DFT results

Within GGA-PBE, Pt₂Sb [P4/nmm] is found to have a DOS near EF (about ±0.2 eV) of 0.478 states/eV per atom.

rock-salt rubidium chloride (biaxial ε∥ = -3%, (001) plane) was studied in PET-MAD-S 1.6 (machine-learned potential), where its energy relative to the unstrained structure equals 10.07 meV atom⁻¹ and its mean biaxial stress (tension positive) equals -1.637 GPa.

Within GGA-PBEsol, Zn₃Al₂Ge₃N₈ [Pm] (under uniaxial strain of -2.4% in the [100] direction) is found to have a longest Ge bond length in the first coordination shell of 1.963 Å and a mean strain normal to the load axis of 0.868 %.

Within GGA-PBEsol, ScAl₃O₆ [R3] (biaxial ε∥ = -1.5%, (0001) plane) is found to have a CBM effective mass of 2.41 m_e.

Within GGA-PBEsol, L21 Co₂MnGa is found to have an elastic-constant Debye temperature TD of 486.0 K. Experiment gives it a Debye temperature of 360 K (L21 full Heusler, single crystal, calorimetric, specific heat).

ZnS (zinc sulphide) [P3m1] was studied in r²SCAN, where its lattice parameter a equals 3.809 Å, its unit cell dimension c equals 49.77 Å, its calculated density equals 4.140 g/cc, its average nearest-neighbor distance equals 2.332 Å and its shortest Zn–X distance (X any atom) equals 2.332 Å. Experiment gives ZnS (phase not stated) a density of 4.04 g/cm³.

ZrTiS4 [P-3m1] (+3% biaxial strain in the (0001) plane, other dimensions held) was studied in HSE (remark: doubtful: the step to a band edge, which was taken from another method's bands, may not hold here), where its computed Eg (direct) equals 1.007 eV.

Within GGA-PBEsol, ordered W₀.₅Mo₀.₅Co₃ [P6̄m2] is found to have a DOS near EF (about ±0.2 eV) of 1.034 states/eV per atom, a spin polarisation near the Fermi level of 1.03 % and a largest atomic spin magnetic moment of 0.105 Bohr magnetons.